{"formula": "GaZn2CuTe4", "sg": "No. 121", "xc": "r²SCAN+rVV10", "cell volume per atom [Å³ per atom]": 27.6}
{"formula": "1T'-tantalum ditelluride(001)", "sg": "No. 12", "xc": "r²SCAN+rVV10", "WF [eV]": 4.93}
{"formula": "MgAg2SiTe4", "sg": "No. 82", "case": "H interstitial", "xc": "the study of a defect (r²SCAN+rVV10, against HSE06's band edges)", "defect formation enthalpy at mid-gap EF under the growth conditions most favourable to the defect [eV]": 1.57}
{"formula": "Sc3As2", "sg": "No. 62", "xc": "r²SCAN", "B0 [GPa]": 91}
{"formula": "SbSeS5", "sg": "P1", "xc": "r²SCAN+rVV10", "cell volume per atom [Å³ per atom]": 28.3}
{"formula": "AlCuFe", "sg": "No. 129", "xc": "r²SCAN, from the Fermi surface", "average plasma frequency [eV]": 5.86}
{"formula": "VFe2Se3", "sg": "No. 63", "xc": "r²SCAN", "ρ [g cm⁻³]": 6.12, "E_coh [eV atom⁻¹]": 4.12, "electronic density of states at the Fermi level N(EF) [per eV per atom]": 0.34}
{"formula": "iridium diselenide", "sg": "No. 62", "xc": "r²SCAN", "elastic shear modulus [GPa]": 64, "Young's modulus E [GPa]": 161}
{"formula": "ZnPrSbO", "sg": "No. 129", "xc": "HSE06", "remark": "4f moments left out", "net magnetization [Bohr magnetons per atom]": 0.00}
{"formula": "double perovskite MoZnSr2O6", "sg": "No. 87", "xc": "DD-r²SCANH with spin-orbit coupling", "theoretical energy band gap [eV]": 4.25, "experiment": "band gap = 2.7 eV (powder, diffuse reflectance)"}
{"formula": "NbTiSbO6", "sg": "No. 9", "xc": "HSE06", "theoretical energy band gap [eV]": 3.49}
{"formula": "Sn15Ca16AsO48", "sg": "No. 2", "xc": "r²SCANh", "ΔEf [eV atom⁻¹]": -2.46}
{"formula": "VLa3O6", "sg": "No. 36", "xc": "r²SCAN", "B0 [GPa]": 119}
{"formula": "GaV2C MAX phase", "case": "F interstitial", "xc": "revTPSS", "binding energy of a single interstitial F atom [eV]": 0.99, "lattice volume expansion due to a single fluorine interstitial [Å³]": 9.7, "F-induced change in net cell magnetic moment (one atom added) [μ_B]": 0.00}
{"formula": "AlBi3O6", "sg": "No. 36", "xc": "HSE06", "HSE06 conduction-band complexity factor": 1.4, "HSE06 electron effective mass along the lightest direction [m0]": 0.77, "HSE06 electron effective mass along the heaviest direction [m0]": 4.64, "minimum same-k energy spacing from the lowest conduction band to the next near the conduction band minimum in HSE06 [eV]": 0.30, "assured electron complexity factor (HSE06)": 1.4, "assured electron density-of-states effective mass (HSE06) [m0]": 1.65}
{"formula": "CaGeSe2", "sg": "Pm", "xc": "r²SCAN+rVV10", "smallest principal effective mass of holes [m0]": 0.29, "largest principal effective mass of holes [m0]": 0.64, "magnitude of the exchange splitting of the valence band edge [eV]": 0.00, "VB1–VB2 splitting at the VBM [eV]": 2.04}
{"formula": "chromium", "sg": "No. 223", "case": "Zr at infinite dilution", "xc": "r²SCAN", "volume change per Zr atom substituting for Cr [Å³]": 9.9}
{"formula": "PuNi2Ga", "sg": "P63/mmc", "xc": "r²SCAN+rVV10", "maximum magnetic moment on an individual atom [μ_B]": 4.51, "magnetic polarization J [T]": 0.00, "modulus of the electron spin polarization P(EF) [%]": 0.00, "energy change from FM to the most stable non-FM ordering [meV per magnetic atom]": -28}
{"formula": "TiSi2-type titanium digermanide", "xc": "r²SCAN", "elongation ratio of the Wulff shape": 1.19, "flatness of the crystal's equilibrium form": 1.05, "area fraction of the dominant facet family in the Wulff shape [%]": 52.5, "mean surface energy of the equilibrium morphology [J/m2]": 1.34, "formation energy at a particle size of 5 nm [eV atom⁻¹]": -0.226, "sphericity (Wulff construction)": 0.95}
{"formula": "2H-TaNaS2", "xc": "r²SCAN", "cell volume per atom [Å³ per atom]": 17.7}
{"formula": "LaPt3Ga2", "sg": "P6/mmm", "case": "(11-21) surface", "xc": "r²SCAN", "WF [eV]": 4.10}
{"formula": "NbBi15Ba24O64", "sg": "No. 160", "xc": "HSE06", "theoretical energy band gap [eV]": 3.02}
{"formula": "AgLu8Ge3O20", "sg": "No. 1", "xc": "r²SCAN", "remark": "the magnetic order is undecided", "maximum magnetic moment on an individual atom [μ_B]": 0.61, "magnetic polarization J [T]": 0.00}
{"formula": "Zn3Rb2GeP4", "sg": "No. 21", "xc": "the study of doping limits (r²SCAN+rVV10, against HSE06's band edges)", "CBM energy minus n-type Fermi-level pinning energy [eV]": 0.12, "p-type doping limit above the VBM [eV]": -0.01}